DFT results

YRu3AlSn [P6/mmm] / rVV10 / density of states within about 0.4 eV of the Fermi level 1.107 states/eV per atom
Nb3Zn2 [I4/mmm], lattice fixed to that of Nb3Au2 / r²SCAN / density of states within about 0.2 eV of the Fermi level 0.755 states/eV per atom
CdHg4Se2Te3 [C2/m] / SevenNet-0 (machine-learned potential) (remark: without LO-TO splitting) / highest zone-center phonon 127 cm⁻¹
V2Ir3Zn [P4/mmm] / r²SCAN / formation energy -0.51 eV per atom
Zr2TaVGe2 [Immm] / MACE-MPA-0 (machine-learned potential) / shear modulus (Hill average) 69.25 GPa / Young's modulus (Hill average) 178.7 GPa / Poisson's ratio (Hill average) 0.290 / longitudinal speed of sound in a polycrystal 5.199 km/s / transverse speed of sound in a polycrystal 2.828 km/s / elastic Debye temperature 359.1 K
Ca3CoO [Pm-3m], parallel magnetic moments / PBEsol+SOC / magnetic moment 0.15 μB per atom
Pb2Zn2S3Te [Amm2] / GGA-PBEsol (remark: doubtful: the gap is so narrow that the bands may be inverted) / electron effective mass 0.38 electron masses
Na2CdBr4 [Cmmm] / GGA-PBEsol / static dielectric constant 6.4
Ba3V2O8 [R-3m], +1% biaxial strain in the (0001) plane / evGW@r2SCAN / theoretical smallest direct gap 7.391 eV; vs measured: unstrained Ba3V2O8 (rhombohedral, R-3m): optical gap 4.0 eV (fundamental absorption boundary, optical absorption)
CrFe5In2 [I4/mmm] / PET-OMat-S (machine-learned potential) / lowest optical phonon at the zone centre (negative if imaginary) 72.45 cm⁻¹
Ti5Mo3 [P4/mmm], under uniaxial strain of -1.5% in the [001] direction / HSE / volume 16.2 Å³ per atom
C4H7BrINTe2 [Cc], pressurized to 6 GPa / HSE / volume 12.9 Å³ per atom
C24H18NPS [P-1], at 1 GPa / rVV10 / longest distance from N to its first shell of neighbours 1.427 Å / change in volume -5.908 %
CeS [Fm-3m] / HSE / volume 21.8 Å³ per atom; vs measured: volume 24.11 Å³/atom (diffraction)
YbPt [Pm-3m], (111) plane strained biaxially by -1.2% / r2SCAN+rVV10 (remark: 4f levels left out) / theoretical band gap 0.00 eV
ZnSnSe [P3m1] / GGA-PBEsol / elastic Debye temperature 234.5 K